Computed values

## Sc2W3O12 (space group R-3c)
r2SCAN results
net magnetization: 0.00 μ_B/atom

## Cu3Sb (space group P63/mmc), (10-10) facet
r2SCAN+rVV10 results
electron work function: 4.73 eV

## Cs6W2O9 (space group Fm-3m)
HSE06 results
calculated direct band gap: 3.00 eV

## KZn7Pd7NbF48 (space group P1)
PBEsol results
theoretical density: 4.53 g/cc
E_hull (compound itself excluded from the hull): 26 meV atom⁻¹

## LuCo4Si2 (space group P42/mnm)
r2SCAN results
calculated Eg: 0.00 eV

## MgAl2O4 spinel (space group Fd-3m)
r2SCAN results
V/N: 9.4 Å^3/atom
expt.: volume = 9.42 Å³/atom (diffraction)

## SbTe2 (space group C2/m)
r2SCAN+rVV10 results
V/N: 35.5 Å^3/atom

## C40 TaGe2
PBEsol results
net magnetization: 0.00 μ_B/atom

## Hg2Ta2O7 (space group Fd-3m), (110) facet
r2SCAN+rVV10 results
surface energy σ: 2.06 J/m²

## PaPdIn5 (space group P4/mmm)
r2SCAN results
K0: 81 GPa

## Ta3Ru (space group P4/nmm)
r2SCAN results
modulus of rigidity (G): 94 GPa
Young's modulus E: 251 GPa

## AgSi2P3 (space group Cc), (101) facet
r2SCAN results
surface energy σ: 0.69 J/m²

## K2Zn2ZrOS4 (space group C2/m)
r2SCAN results
formation energy: -1.53 eV/atom

## smithsonite (ZnCO3) (space group R-3c)
HSE06 results
formation energy: -1.51 eV/atom
expt.: formation enthalpy = -812.78 kJ/mol (smithsonite, 298 K)

## Mn6In2O9 (space group P-31m)
r2SCAN results
net magnetization: 0.00 μ_B/atom

## Hf5Sb3As (space group P63/mcm)
r2SCAN results
net magnetization: 0.00 μ_B/atom

## Sc2Ti2O7 (space group C2/m)
HSE06 results
calculated direct band gap: 5.67 eV
theoretical density: 3.45 g/cc
E_hull (compound itself excluded from the hull): 0 meV atom⁻¹

## Hf2Ta4Rh7Sb6As (space group P1), (10-1) surface
r2SCAN results
remark: may be polar
surface energy σ: 1.78 J/m²

## Li4CaCr3O12 (space group I-42d)
r2SCAN results
net magnetization: 0.00 μ_B/atom

## Mo6Zn3GeN2 (space group R32)
r2SCAN results
theoretical density: 9.28 g/cc
cohesive energy (E_coh): 4.46 eV/atom
N(EF): 0.735 per eV per atom

## WTe2 (space group R3m)
r2SCAN+D4 results
theoretical density: 9.30 g/cc
E_hull (compound itself excluded from the hull): 35 meV atom⁻¹
expt.: WTe2 (orthorhombic, Pmn21): density = 9.51 g/cm³

## Ag2MgSnTe4 (space group I-42m), V_Te^× defect, in the tellurium-rich limit
r2SCAN+rVV10 results
defect formation energy: 1.74 eV

## ScZr5Ru8Bi2 (space group P4/mmm), (110) facet
r2SCAN+rVV10 results
surface energy σ: 1.93 J/m²

## MgHfTa2O8 (space group C2/c), (010) facet, against: SiC
band alignment (HSE06, as a correction to r2SCAN) results
ΔEc vs cubic SiC (HSE06): 1.83 eV
HSE06 hole injection barrier from cubic SiC: 1.86 eV
lower of the HSE06 electron and hole injection barriers from cubic SiC at the lowest-energy surface: 1.83 eV